Calculations on DyLiS2 (space group R-3m, rhombohedral) with r2SCAN meta-GGA yield a density of 4.73 g/cm³ and an energy above competing phases of 29 meV/atom.
With constrained RPA (on r2SCAN's bands without spin), we obtain for F6MoNaTl2 (space group Fm-3m, cubic) (bands: r2scan) a repulsion U in the frontier d bands by constrained RPA of 4.9 eV, a Hund's coupling J in the frontier d bands by constrained RPA of 0.37 eV, a ratio U/W of the frontier d bands by constrained RPA of 33.74 and a ratio of the cost of moving an electron between two ions to its orbitals' spread by hopping of 39.81.
With r2SCAN+rVV10, we obtain for ordered Hf0.5Ti0.5Se3 (space group Pm, monoclinic) a magnetic moment of 0.00 μB per atom.
Calculations on B2DyPt3 (space group P6/mmm, hexagonal) with DFT (PBE) (remark: 4f moments left out) yield a largest atomic moment of 0.09 μB, a magnetisation of 0.03 T, a size of the spin polarisation at Fermi level of 7 % and a lead of parallel spins over the best other order of 2 meV per magnetic atom.
With r2SCAN meta-GGA, we obtain for CoCu2O3 (space group Pmmn, orthorhombic) a density of 6.44 g/cm³, an energy above competing phases of 148 meV/atom and a cohesive energy of 4.35 eV/atom.
With DFT (PBE), we obtain for TaW3 (space group Fm-3m) a density of 18.38 g/cm³, a cohesive energy of 8.42 eV/atom and a states at Fermi level of 0.43 per eV per atom.
With r2SCAN+D4, we obtain for N2O5S3 (space group Cm, monoclinic) a density of 2.04 g/cm³ and an energy above competing phases of 230 meV/atom.
Calculations on H3MnNO (space group P21/m, monoclinic) with r2SCAN+rVV10 yield a formation energy of -0.81 eV per atom.
Calculations on As3CsMg2Mn2 (space group P4mm, tetragonal) with r2SCAN+rVV10 yield a magnetic moment of 0.00 μB per atom.
With r2SCAN meta-GGA, we obtain for CoSc2Si2 (space group C2/m, monoclinic) a density of 4.24 g/cm³, an energy above competing phases of 2 meV/atom, a cohesive energy of 5.24 eV/atom and a states at Fermi level of 0.55 per eV per atom.
With the Hubbard-I limit (on PBEsol, with multiplets scaled to measurement), we obtain for SbSmZr (space group I4/mmm, tetragonal) a height of the empty 4f level above the Fermi level of 0.85 eV and a valence of the lanthanide in the Hubbard-I limit of 3.
Calculations on BaNaSb (space group P4/nmm, tetragonal) with r2SCAN meta-GGA yield a magnetic moment of 0.00 μB per atom.
Calculations on Nd2CoNiGa2 (space group Pmc21) with DFT (PBE) yield a formation energy of -0.48 eV per atom.
Calculations on NaSi2O4(OH)·H2O (space group Fdd2, orthorhombic) with r2SCAN meta-GGA yield a volume of 10.8 Å³ per atom. In experiments on it, the volume is 10.89 Å³/atom (diffraction).
Calculations on MoRbS2 (space group C2/c, monoclinic) with r2SCAN+rVV10 yield a volume of 27.0 Å³ per atom.
Calculations on AlCr2Si3 (space group C2, monoclinic) (NSP calculation) with r2SCAN meta-GGA yield a density of 4.94 g/cm³, a cohesive energy of 4.27 eV/atom and a states at Fermi level of 0.94 per eV per atom.
With r2SCAN meta-GGA, we obtain for FeSi-type CoSi (NSP calculation) a volume of 10.5 Å³ per atom.
With r2SCAN+U, we obtain for MnO3Pb (space group Pnma, orthorhombic) a volume of 13.2 Å³ per atom.
Calculations on rutile O2Pd with r2SCAN meta-GGA (remark: the magnetic order is undecided) yield a largest atomic moment of 0.05 μB, a magnetisation of 0.05 T, a size of the spin polarisation at Fermi level of 29 % and a lead of parallel spins over the best other order of 0.0 meV per magnetic atom.
Calculations on F4Os (space group Fdd2, orthorhombic) with r2SCAN+rVV10 yield a formation energy of -1.77 eV per atom.
Calculations on ordered Sr0.5Ca0.5AuGe (space group P-6m2, hexagonal) with r2SCAN meta-GGA yield a bulk modulus of 64 GPa.
Calculations on LiGa2IBr6 (space group C2) with r2SCAN+rVV10 yield a calculated least direct gap of 3.61 eV.
With r2SCAN meta-GGA, we obtain for AgF6Ra (space group P-1, triclinic) a formation energy of -2.24 eV per atom.
Calculations on CdF6Hg2 (space group P-62m, hexagonal) with HSE06 hybrid DFT yield a calculated band gap of 3.20 eV.
Calculations on Ag4Sb2Sr (space group R-3m, rhombohedral) with r2SCAN meta-GGA yield a volume of 23.6 Å³ per atom. When it is measured, the volume is 23.19 Å³/atom (295 K, diffraction).
Calculations on AgCrCs2I6 (space group R-3m, rhombohedral) with PBEsol+DMFT at 600 K, paramagnetic yield a largest instantaneous local moment along one axis by DMFT of 3.70 μB, a paramagnet's largest lasting local moment along one axis by DMFT of 3.5 μB and a gap of the paramagnet by DMFT of 0.7 eV.
Calculations on N6ReTaY2 (space group C2, monoclinic) with HSE06 hybrid DFT yield a calculated band gap of 2.81 eV.
With r2SCAN meta-GGA, we obtain for Hg13Li2Mn2O3 (space group C2/m, monoclinic) a largest atomic moment of 3.97 μB, a magnetisation of 0.00 T, a size of the spin polarisation at Fermi level of 0.0 % and a lead of parallel spins over the best other order of -34 meV per magnetic atom.
With DFT (PBE), we obtain for C2Cl2Gd9O6 (space group R-3m, rhombohedral) a density of 7.99 g/cm³, an energy above competing phases of 93 meV/atom, a cohesive energy of 5.90 eV/atom and a states at Fermi level of 0.35 per eV per atom.
Calculations on Li6CuFe2O10 (space group P-1) with r2SCAN+U yield a volume of 8.8 Å³ per atom.
With r2SCAN meta-GGA, we obtain for GdGeRu (space group Pnma, orthorhombic) a formation energy of -0.71 eV per atom.
Calculations on Li2MnOS (space group Pmma) with r2SCAN meta-GGA yield a largest atomic moment of 3.88 μB, a magnetisation of 0.00 T and a lead of parallel spins over the best other order of -142 meV per magnetic atom.